Calculated properties

Q: What does r2SCAN+U+rVV10 give for ZnMn2MoO6 [R3]?
A: The magnetic moment per atom is 0.00 μ_B/atom.

When WP (Pnma) is measured, the volume is 14.39 Å³/atom (diffraction).
Task: estimate the r2SCAN+rVV10 result for orthorhombic tungsten phosphide.
Answer: mean atomic volume 14.4 A^3/atom

Q: What does r2SCAN+U give for Ti2RuIr2SiO12 [Cmmm]?
A: The formation energy from the elements is -2.12 eV atom⁻¹.

Task: estimate the DFT (r2SCAN) result for ScPtAl [I4mm].
Answer: magnetic moment per atom 0.00 μ_B/atom

Task: estimate the r2SCAN+rVV10 result for GeWTe3 [P-1].
Answer: ρ_calc 7.66 g/cm3, energy above the convex hull of competing phases 10 meV atom⁻¹, E_coh per atom 4.08 eV atom⁻¹ and electronic DOS g(E_F) 0.07 per eV per atom

Q: What does HSEsol give for K2NaSbCl6 [P2_1/c]?
A: The mean atomic volume is 28.0 A^3/atom.

Task: estimate the DFT (r2SCAN) result for Mg2Zr [I4/mmm].
Answer: mean atomic volume 22.7 A^3/atom

In the lab, SrCO3 (strontianite, Pnma) shows a density of 3.736 g/cm³ (298 K).
Task: estimate the DFT (r2SCAN) result for strontium carbonate [P6_3/mmc].
Answer: ρ_calc 2.85 g/cm3, energy above the convex hull of competing phases 156 meV atom⁻¹ and E_coh per atom 5.89 eV atom⁻¹